Simulation summary

Within PBEsol+DMFT, BaNiO3 (space group Pm-3m) is found to have a largest lasting magnetic moment of any d shell in the paramagnetic regime of 0.141 μB, a largest instantaneous d-shell magnetic moment of 1.249 μB and a m*/m_band of 1.193.

Within rVV10, CSe2 (space group Pbcn) (at p = 4 GPa) is found to have a relative enthalpy ΔH vs. the P42/mnm polymorph of -25.09 meV/atom.

the cesium tantalum niobium nitride Cs4TaNb3N8 (space group P-4) was studied in PBEsol, where its formation energy per atom equals -0.94 eV per atom.

Within rev-vdW-DF2, CTe2 (space group Pbcn) (at p = 1 GPa) is found to have a theoretical bandgap energy of 0.46 eV.

Cd6SSe2Te3 (space group Pmm2) was studied in PET-OMAD-S (machine-learned potential) (remark: without LO-TO splitting), where its ω_max(Γ) equals 258 cm^-1.

the nickel hafnium germanide Ni2HfGe2 (space group I4/mmm) was studied in SevenNet-l3i5 (machine-learned potential), where its formation energy per atom equals -0.49 eV per atom.

Within LDA, MgAg2SiTe4 (space group I-42m) (ε_[110] = -1%, uniaxial) is found to have a theoretical bandgap energy of 0.51 eV.

Ba2PdCu3Ga4 (space group P-4m2) was studied in r2SCAN, where its B0 equals 39 GPa.

Within PBEsol+DMFT, tetragonal SrCuO2 is found to have a largest lasting magnetic moment of any d shell in the paramagnetic regime of 0.167 μB, a largest instantaneous d-shell magnetic moment of 0.752 μB and a m*/m_band of 1.615.

Within PBEsol, the zirconium aluminum carbide Zr3AlC (space group Pm-3m) (-1% (001) biaxial strain) is found to have a density of states N(E) averaged over approximately EF ± 0.2 eV of 0.437 states/eV per atom, an E(ε) − E(0) of 4.255 meV/atom and an average in-plane stress (tensile positive) of -3.512 GPa.

the molybdenum tantalum sulfide MoTaS4 (space group P-6m2) was studied in rev-vdW-DF2, where its density of states N(E) averaged over approximately EF ± 0.2 eV equals 0.409 states/eV per atom.

Within PET-OMat-S (machine-learned potential), the silver iron germanide Ag2Fe3Ge (space group R-3m) (remark: not the ground state) is found to have an arithmetic mean of the Voigt and Reuss shear moduli of 46.92 GPa, a VRH Young's modulus of 123.6 GPa, a second-order elastic constant C11 of 172.7 GPa, a second-order elastic constant C12 of 81.00 GPa, a second-order elastic constant C13 of 80.03 GPa and a second-order elastic constant C33 of 186.0 GPa.

monoclinic Pt3Si was studied in r2SCAN, where its density of states N(E) averaged over approximately EF ± 0.2 eV equals 0.194 states/eV per atom.

Within r2SCAN, the Mn-Al-Pb compound MnAlPb (space group P4/nmm) is found to have a density of states N(E) averaged over approximately EF ± 0.2 eV of 0.523 states/eV per atom, a spin polarization near EF of -30.82 % and a maximum local spin moment of 3.060 μB.

Lu2Ni2O7 (space group Fd-3m) was studied in HSE06 (remark: doubtful: two programs disagree under PBEsol), where its B0 equals 223 GPa.

LaInOSe2 (space group P4/nmm) was studied in PBEsol, where its volume equals 22.4 Å³/atom.

Within r2SCAN+D3(BJ), ordered Al0.5Ga0.5Te (space group Cm) (-1.5% (001) biaxial strain) is found to have a volume of 30.2 Å³/atom.

Within MACE-MPA-0 (machine-learned potential), the Ta-Fe-Cu compound Ta3Fe2Cu (space group P4/mmm) is found to have a min. optical phonon freq. at Γ (imag. as negative) of 59.90 cm^-1.

Within PBEsol+DMFT, the lanthanum cobalt nitride La3Co2N6 (space group I4/mmm) is found to have a largest lasting magnetic moment of any d shell in the paramagnetic regime of 0.398 μB, a largest instantaneous d-shell magnetic moment of 1.540 μB and a m*/m_band of 1.320.

Within r2SCAN, the lanthanum chromium carbide La2Cr2C3 (space group C2/m) is found to have a formation energy per atom of -0.22 eV per atom.

CrSbO4 (space group Cmmm) was studied in PBEsol, where its polycrystalline P-wave velocity equals 7.677 km s⁻¹, its transverse wave speed cT in a polycrystalline solid equals 4.185 km s⁻¹ and its Debye characteristic temperature from elastic data equals 629.2 K.

ordered Sn0.5625Si0.4375 (space group P3m1) (-0.75% (0001) biaxial strain) was studied in GFN1-xTB (tight binding), where its E(ε) − E(0) equals 0.942 meV/atom and its average in-plane stress (tensile positive) equals -0.526 GPa.

Within r2SCAN, Sc4AsTe4 (space group I4/m) is found to have a theoretical bandgap energy of 0.00 eV.

Measurements on unstrained MoTe2 (P63/mmc) find a smallest direct gap of 1.03 eV (room-temperature photoluminescence). hexagonal MoTe2 (shear strain of +3% between the [11-20] and [0001] directions) was studied in HSE06, where its theoretical smallest valence-to-conduction band gap at the same k-point equals 1.443 eV.